DFT results

Calculations on FeMn5Si2 in Amm2 with DFT (r2SCAN) yield a formation enthalpy of -0.2 eV per atom.
Calculations on MgZrOs2C4 in P4mm with DFT (PBE) yield a mean atomic volume of 12 Å^3/atom.
Calculations on NiPd2Rh in Pmm2 with DFT-LDA yield a net spin moment of 0.2 μ_B/atom.
Calculations on Al4SbP3 in P-43m (+1% uniaxial strain along [001]) with AM05 yield an E_strained − E_unstrained of 0.519 meV atom⁻¹ and an axial stress under uniaxial loading (tensile positive) of 0.766 GPa.
With PBE+SOC, we obtain for W2TaZrSi8 in C222 (-3% strain applied along the [100] axis) a density of electronic states g(E) within roughly 0.4 eV on either side of the Fermi level of 0.378 states/eV per atom.
Calculations on Al2Ga2Sr in Imm2 with DFT-LDA yield a computed E_g of 0.0 eV.
Calculations on TaGaC2 in R3m (constrained to the GaVC2 lattice) with MACE-MPA-0 (machine-learned potential) (remark: without LO-TO splitting) yield a top zone-centre optical mode of 641 1/cm.
Calculations on LiSbSe2 in Cmme with DFT (r2SCAN) yield a relative energy vs. I41/amd ordering of 14.86 meV atom⁻¹.
With GFN1-xTB (tight binding), we obtain for Ti2CN in P3m1 (uniaxial ε_[0001] = +2.4%, ε_⊥ = 0) an E_strained − E_unstrained of 7.608 meV atom⁻¹ and an axial stress under uniaxial loading (tensile positive) of 9.405 GPa.
With DFT (PBEsol), we obtain for Ni3Co3Fe2 in Pmc2_1 a net spin moment of 1.5 μ_B/atom.
With r2SCAN+rVV10, we obtain for NbTaO5 in Pmn2_1 (+1% strain applied along the [001] axis) a computed E_g of 2.6 eV.
With DFT (PBEsol), we obtain for SiZrO4 in R-3m a mean atomic volume of 9 Å^3/atom. Measurements on SiZrO4 (I41/amd) find a volume of 10.88 Å³/atom (diffraction).
With WC, we obtain for NbTi7C4 in R3m (biaxially strained by -2.4% in the (10-10) plane) a density of electronic states g(E) within roughly 0.4 eV on either side of the Fermi level of 0.570 states/eV per atom.
With PBE+U, we obtain for NaSbMn2O6 in P4mm a largest atomic spin magnetic moment of 3.220 μB.
Calculations on Mg2SSe in P3m1 (P = 6 GPa) with PET-OMat-S (machine-learned potential) yield a mean atomic volume of 23 Å^3/atom.
With MACE-MPA-0 (machine-learned potential), we obtain for In3GaSbAs3 in Pmm2 a wavenumber of the lowest-lying optical phonon at the Brillouin zone centre (negative if imaginary) of 46.73 1/cm.
With HSE06@PBE, we obtain for CdPbSSe in P6_3mc a computed min. direct gap of 1.904 eV.
Calculations on InCuGdO4 in I4mm with TPSS (remark: doubtful) yield a density of electronic states g(E) within roughly 0.2 eV on either side of the Fermi level of 0.102 states/eV per atom and a spin polarisation in the vicinity of the Fermi level of 4.35 %.
Calculations on Ni2GeSi in Pmn2_1 (biaxially strained by -2% in the (010) plane) with vdW-DF-C09 yield a density of electronic states g(E) within roughly 0.2 eV on either side of the Fermi level of 0.293 states/eV per atom, an E_strained − E_unstrained of 6.252 meV atom⁻¹ and an average in-plane stress (tensile positive) of -3.775 GPa.
Calculations on NiCrSb in P-62m with DFT (PBEsol) yield a net spin moment of 1.0 μ_B/atom.
Calculations on Mn2SWO7 in P21 with DFT (r2SCAN) yield a largest atomic spin magnetic moment of 4.550 μB.
With DFT (r2SCAN), we obtain for InGaB2As4 in P4/mmm a formation enthalpy of 0.8 eV per atom.
With r2SCAN+rVV10, we obtain for Ti2ZrHfS8 in C2/m (remark: doubtful: the gap is so narrow that the bands may be crossed or inverted) a computed E_g of 0.1 eV.
Calculations on PtAgCu2 in R-3m with DFT (PBE) yield a density of electronic states g(E) within roughly 0.2 eV on either side of the Fermi level of 0.331 states/eV per atom and an avg. Fermi velocity v_F of 8.993 10⁵ m/s.